First-principles data

In the lab, unstrained CuAlS2 (I-42d) shows a volume of 18.57 Å³/atom (diffraction). We ran PET-OMat-S+D3(BJ) (machine-learned potential) on chalcopyrite CuAlS2 in I-42d (-2% uniaxial strain parallel to [001]) and found that its cell volume per atom is 18 Å3/atom.
We ran PBE+D3(BJ) on In2 S1 Se1 in Cm (Cm ordering, 39% unlike pairs) and found that its cell volume per atom is 28 Å3/atom.
When BaSrHf2O6 in Imm2 (at 5 GPa) is calculated with r²SCAN, the cell volume per atom is 14 Å3/atom.
We ran GGA-PBE on As1 Cs2 Nb1 P1 in Immm and found that its cell volume per atom is 38 Å3/atom.